D022 Al3Nb, +2.4% uniaxial strain along [001] by PBEsol (remark: without LO-TO splitting) -> highest optical phonon frequency at Γ 361 cm^-1
C2HfSi (P-4m2) by PBE (remark: without LO-TO splitting) -> highest optical phonon frequency at Γ 735 cm^-1
MoSn2 (I4/mmm) by r2SCAN (remark: without LO-TO splitting) -> highest optical phonon frequency at Γ 219 cm^-1
WMoS2Se2 (P3m1), -2% biaxial strain in the (0001) plane by PET-OMat-S+D3(BJ) (machine-learned potential) (remark: without LO-TO splitting) -> highest optical phonon frequency at Γ 447 cm^-1
CdMg3O6Zn2 (P3m1) by MACE-MPA-0+D3(BJ) (machine-learned potential) (remark: without LO-TO splitting) -> highest optical phonon frequency at Γ 602 cm^-1
wurtzite AsIn by GFN1-xTB (tight binding) (remark: without LO-TO splitting) -> highest optical phonon frequency at Γ 232 cm^-1; vs experiment: AsIn (P63mc): highest zone-centre phonon = 217.2 cm⁻¹ (nanostructure, 78 K, Raman scattering)
Hg2SSe (P-4m2), -3.6% biaxial strain in the (100) plane by Stillinger-Weber (force field) (remark: without LO-TO splitting) -> highest optical phonon frequency at Γ 348 cm^-1
hcp Zr by r2SCAN (remark: without LO-TO splitting) -> highest optical phonon frequency at Γ 144 cm^-1
O6RuSnSr2 (I4/m) by SevenNet-0 (machine-learned potential) (remark: without LO-TO splitting) -> highest optical phonon frequency at Γ 707 cm^-1
AlGa5P6 (C222), +1.2% biaxial strain in the (001) plane by PBEsol (remark: without LO-TO splitting) -> highest optical phonon frequency at Γ 435 cm^-1
RuCo2PdSi8 (Pmmm) by MACE-MPA-0 (machine-learned potential) (remark: without LO-TO splitting) -> highest optical phonon frequency at Γ 360 cm^-1
tetragonal FeTe (P4/nmm) by r2SCAN+rVV10 (remark: doubtful; without LO-TO splitting) -> highest optical phonon frequency at Γ 265 cm^-1
InPd (Pm-3m) by PBEsol (remark: without LO-TO splitting) -> highest optical phonon frequency at Γ 145 cm^-1
Hf3ZrO8 (P-42m), -2.4% biaxial strain in the (001) plane by PET-MAD-S 1.6+D3(BJ) (machine-learned potential) (remark: without LO-TO splitting) -> highest optical phonon frequency at Γ 772 cm^-1
WTiS2Te2 (P-6m2) by rVV10 (remark: without LO-TO splitting) -> highest optical phonon frequency at Γ 386 cm^-1
As2Ga2InSb (Imm2) by r2SCAN (remark: without LO-TO splitting) -> highest optical phonon frequency at Γ 257 cm^-1
O2Ti (Pnma), -1.5% biaxial strain in the (001) plane by PBEsol (remark: without LO-TO splitting) -> highest optical phonon frequency at Γ 1011 cm^-1; vs experiment: unstrained O2Ti (rutile, P42/mnm): highest zone-centre phonon = 826 cm⁻¹ (Raman-active B2g mode)
CaScBiTe2Se2 (P2/m) by PET-OMat-S (machine-learned potential) (remark: without LO-TO splitting) -> highest optical phonon frequency at Γ 215 cm^-1
Cd3PbTe4 (Amm2) by PET-OMat-S (machine-learned potential) (remark: without LO-TO splitting) -> highest optical phonon frequency at Γ 128 cm^-1
bunsenite (NiO), at 10 GPa by rigid-ion Morse (force field) (remark: without LO-TO splitting) -> highest optical phonon frequency at Γ 409 cm^-1; vs experiment: NiO (Fm-3m): highest zone-centre phonon = 399 cm⁻¹ (at room temperature, by infrared reflectivity, on a single crystal)
S2SeZn3 (P3m1) by Stillinger-Weber (force field) (remark: without LO-TO splitting) -> highest optical phonon frequency at Γ 461 cm^-1
FePd (Pm-3m) by PET-OMat-S (machine-learned potential) (remark: not the ground state; without LO-TO splitting) -> highest optical phonon frequency at Γ 179 cm^-1
Mg2Cd2Se3Te (Cm) by PBE (remark: without LO-TO splitting) -> highest optical phonon frequency at Γ 277 cm^-1
α-quartz SiO2 (P3121), +1.2% biaxial strain in the (0001) plane by PBEsol (remark: without LO-TO splitting) -> highest optical phonon frequency at Γ 1144 cm^-1; vs experiment: unstrained SiO2 (P3221): highest zone-centre phonon = 1157 cm⁻¹ (1.5 K, infrared reflectivity fit)
1T-PtSe2 (P-3m1), +2.4% biaxial strain in the (0001) plane by LDA (remark: without LO-TO splitting) -> highest optical phonon frequency at Γ 213 cm^-1
B2S3 (R-3c) by rev-vdW-DF2 (remark: without LO-TO splitting) -> highest optical phonon frequency at Γ 851 cm^-1
Li3NbS4 (P-43m), +0.75% biaxial strain in the (001) plane by optB88-vdW (remark: without LO-TO splitting) -> highest optical phonon frequency at Γ 481 cm^-1
GeSi (Pmma) by PBE (remark: without LO-TO splitting) -> highest optical phonon frequency at Γ 467 cm^-1; vs experiment: Si0.5Ge0.5 (diamond-type random alloy, Fd-3m): highest zone-centre phonon = 490 cm⁻¹ (film, 300 K, Raman scattering)
NbO10Zr4 (Immm) by SevenNet-l3i5 (machine-learned potential) (remark: without LO-TO splitting) -> highest optical phonon frequency at Γ 619 cm^-1
Al2SeTe, sheet by PBEsol (remark: without LO-TO splitting) -> highest optical phonon frequency at Γ 441 cm^-1
Mg2Sn (Fm-3m), on the lattice of Mg2Pb by MACE-MPA-0 (machine-learned potential) (remark: without LO-TO splitting) -> highest optical phonon frequency at Γ 186 cm^-1; vs experiment: unstrained Mg2Sn (antifluorite, Fm-3m): highest zone-centre phonon = 221 cm⁻¹ (ceramic, 300 K, Raman spectroscopy)
Al2CuPtRu2 (P-4m2) by MACE-MPA-0 (machine-learned potential) (remark: without LO-TO splitting) -> highest optical phonon frequency at Γ 331 cm^-1